{"compound": "rock-salt GaAs", "method": "DFT (PBEsol)", "mean atomic volume [A^3/atom]": 19.1, "measured": "GaAs (F-43m): volume 22.59 Å³/atom (diffraction)"}